compound	symmetry	case	theory	remark	result	experiment
L12 triiron aluminide	-	ferromagnetic (111) sheets with alternating magnetization	r²SCAN+rVV10	-	net spin moment 0.00 μB/atom	Fe3Al (Fm-3m): saturation moment per atom = 1.3 μB
ordered GaP0.8As0.2	R3m	+1.5% shear deformation between [0001] and [1-100]	DFT-PBE	-	mean nearest-neighbour distance 2.390 Å; minimum distance from P to its nearest neighbors 2.380 Å; longest center-to-vertex distance in the P coordination polyhedron 2.403 Å	-
rock-salt lanthanum antimonide	-	(001)-plane biaxial strain: +1%	DFT-PBE	-	cell volume per atom 35.7 Å^3/atom	unstrained LaSb (Fm-3m): volume = 33.93 Å³/atom (diffraction)
RuRhAl2	P2/m	P4/mmm-ordered	DFT-r2SCAN	-	relative energy E_rel (reference: Pm ordering) 4.659 meV atom⁻¹	-
ZrAgZnC2	I-4m2	(001)-plane biaxial strain: -2.4%	PET-OMAD-S (machine-learned potential)	-	E_strain 12.56 meV atom⁻¹; mean in-plane normal stress in the tension-positive convention -4.701 GPa	-
Sn2Si	Imm2	-	DFT-PBEsol	-	cell volume per atom 30.6 Å^3/atom	-
GaNbC2	P63mc	-	LAK	-	orientationally averaged effective hole mass (harmonic average) 0.752 m_e	-
BAlAsSb	Pmm2	-	DFT (LDA)	without LO-TO splitting	highest-frequency Γ mode without LO–TO splitting 568 cm^-1	-
LiCo3O6	C2/m	(001)-plane biaxial strain: -1%	PET-OMat-S (machine-learned potential)	-	cell volume per atom 9.9 Å^3/atom	-
WRu2Co	P4/mmm	-	MACE-MPA-0 (machine-learned potential)	-	Hill shear modulus 153.2 GPa; E_Hill 394.8 GPa; C11 496.3 GPa; C12 211.0 GPa; C13 250.3 GPa; C33 399.0 GPa	-
ordered Zr0.5Ti0.5O2	Cm	+1.6% uniaxial deformation along [010]	DFT (LDA)	-	m_e* 4.15 m_e	-
ordered Sc0.5In0.5N	R-3m	(10-10)-plane biaxial strain: +1%	DFT-PBEsol	without LO-TO splitting	highest-frequency Γ mode without LO–TO splitting 571 cm^-1	-
PtAl	Pm-3m	lattice parameters set to CoAl values	DFT-PBE	-	computed E_g 0.00 eV	unstrained PtAl (cubic chiral B20 (FeSi type), P213): band gap = 0 eV (metallic, no gap)
Ta2WRu9	P4/mmm	-	DFT-PBEsol	-	formation energy from the elements -0.13 eV/atom	-
Sc2SiGeO7	Cm	-	MACE-MPA-0+D3(BJ) (machine-learned potential)	-	lowest optical phonon frequency at Γ (imaginary shown as negative) 92.01 cm^-1	-
AuCu2Sn	Amm2	(001)-plane biaxial strain: -0.5%	DFT-PBE	-	cell volume per atom 16.5 Å^3/atom	-
YAlN2	P-3m1	-	PET-OMat-S (machine-learned potential)	-	Hill shear modulus 96.46 GPa; E_Hill 245.0 GPa; C11 317.1 GPa; C12 129.4 GPa; C13 72.85 GPa; C33 415.2 GPa	-
WGeO4	Pnna	(010)-plane biaxial strain: -1%	DFT-PBE	-	m_e* 1.84 m_e	-
Cu3In2AlO6	C2/m	+2% uniaxial deformation along [100]	optB88-vdW	-	E_strain 3.574 meV atom⁻¹; tension-positive uniaxial stress 4.565 GPa	-
CoNiGeSi	P21	under uniaxial strain of +3% in the [010] direction, other dimensions fixed	DFT-PBEsol	-	mean nearest-neighbour distance 2.355 Å; minimum distance from Ge to its nearest neighbors 2.374 Å; longest center-to-vertex distance in the Ge coordination polyhedron 2.865 Å	-
Li2IrOsO6	R3	-	PET-OMat-S (machine-learned potential)	-	cell volume per atom 10.0 Å^3/atom	-
moissanite-6H (silicon carbide)	-	starting from the P63mc structure	PW91	doubtful: it includes the strain energy of another functional's geometry	energy difference ΔE with respect to the R3m phase -642.2 meV atom⁻¹	-
ordered Hf0.5Zr0.5O2	Pc	-	MACE-MPA-0 (machine-learned potential)	-	cell volume per atom 12.0 Å^3/atom	-
manganese phosphorus triselenide (MnPSe3)	R-3	-	DFT-HSE06	-	net spin moment 0.00 μB/atom	-